First-principles data

| crystal | space group | case | method | remark | result | measured |
|---|---|---|---|---|---|---|
| Sn$_{3}$Ge$_{3}$N$_{8}$ | Imm2 | - | MACE-MPA-0 (machine-learned potential) | - | ΔH$_{f}$ 0.10 eV/atom | - |
| Hg$_{2}$MgSTe$_{2}$ | Imm2 | - | DFT-PBEsol | - | maximum first-shell Hg–neighbour separation r$_{max}$ 2.808 Å | - |
| wolframite NiWO$_{4}$ | - | -2.4% uniaxial strain along [001] | DFT-PBEsol | - | volume 10.3 A^3/atom | unstrained NiWO4 (P2/c): volume = 10.65 Å³/atom (diffraction) |
| PbSiGe$_{2}$ | P3m1 | +2.4% shear strain between [11-20] and [1-100] | MACE-MPA-0 (machine-learned potential) | - | energy relative to the unstrained structure 1.044 meV per atom; shear stress τ 0.517 GPa | - |
| Ga$_{5}$InN$_{6}$ | P2/m | - | MACE-MPA-0 (machine-learned potential) | - | volume 10.7 A^3/atom | - |
| PbZrO$_{3}$ | P4mm | - | DFT-PBEsol | - | lowest zone-center optical phonon frequency (negative if imaginary) -57.11 cm-1 | - |
| Ti3P-type Ta$_{3}$Si | - | +0.8% uniaxial strain along [001] | PET-OMAD-S (machine-learned potential) | - | energy relative to the unstrained structure 0.662 meV per atom; σ$_{uniaxial}$ (tensile > 0) 1.564 GPa | - |
| Hf$_{2}$ZrMoC$_{4}$ | C2/m | +1.5% shear strain between [100] and [010] | DFT-PBE | - | mean nearest-neighbour distance 2.256 Å; minimum first-shell distance around Hf 2.285 Å; maximum first-shell Hf–neighbour separation r$_{max}$ 2.332 Å | - |
| WMo$_{3}$Te$_{8}$ | Pmm2 | - | optB86b-vdW | - | hole effective mass (harmonic mean over directions) 1.441 mₑ | - |
| In$_{3}$ScO$_{6}$ | R$\bar{3}$ | R-3 order with 50% unlike pairs | SCAN | doubtful: it includes the strain energy of another functional's geometry | ΔH$_{f}$ -2.35 eV/atom | - |
| Cd$_{2}$MnZnTe$_{4}$ | Cm | +2% uniaxial strain along [100] | DFT-PBEsol | - | total magnetic moment per atom 0.62 μB per atom | - |
| GaAgTe$_{2}$ | P$\bar{4}$2$_{1}$m | - | DFT (LDA) | - | volume 25.0 A^3/atom | GaAgTe2 (I-42d): volume = 29.51 Å³/atom (diffraction) |
| In$_{5}$P$_{4}$As | I$\bar{4}$ | - | PBE+D3 | - | lowest zone-center optical phonon frequency (negative if imaginary) 65.94 cm-1 | - |
| BiAs$_{3}$Se$_{2}$Te$_{4}$ | Imm2 | on the lattice of BiP3Se2Te4 | DFT-r2SCAN | - | DOS within ~0.2 eV of E$_{F}$ 0.501 states/eV per atom | - |
| GaAlB$_{2}$P$_{4}$ | Imm2 | - | DFT (LDA) | doubtful: the gap is so narrow that the bands may be crossed or inverted | calculated smallest direct gap 0.623 eV | - |
| SrHfP$_{2}$ | R$\bar{3}$m | - | LAK | - | calculated VBM–CBM gap 0.00 eV | - |
| Mg$_{2}$TiSiO$_{6}$ | Cm | - | DFT-PBEsol | - | ΔH$_{f}$ -2.91 eV/atom | - |
| HfO2 | Pca21 | - | HSE06@PBE | - | calculated VBM–CBM gap 6.28 eV | HfO2 (monoclinic, P21/c): band gap = 6.0 eV (approximate) |
| Ti$_{3}$SnC$_{4}$ | P$\bar{4}$3m | - | PET-OMat-S (machine-learned potential) | - | bulk modulus K 144 GPa | - |
| Co3Bi2P2 | C2/m | - | DFT-PBE | - | volume 17.7 A^3/atom | - |
| WMoO$_{6}$ | - | two-dimensional (2D) nanosheet, +2.4% uniaxial strain along a shortest lattice vector | DFT-PBE | - | energy relative to the unstrained structure 4.988 meV per atom; uniaxial stress (tension positive) 4.019 N/m | - |
| cubic SrTiO$_{3}$ | - | - | DFT-PBE | doubtful | hole effective mass (harmonic mean over directions) 1.186 mₑ | - |
| InGaPSb | R3m | +3% uniaxial strain along [11-20] | SevenNet-l3i5 (machine-learned potential) | - | energy relative to the unstrained structure 3.481 meV per atom; σ$_{uniaxial}$ (tensile > 0) 1.318 GPa | - |
| Pb$_{2}$TiSnO$_{6}$ | P4/mmm | - | DFT-PBE | doubtful | hole effective mass (harmonic mean over directions) 0.535 mₑ | - |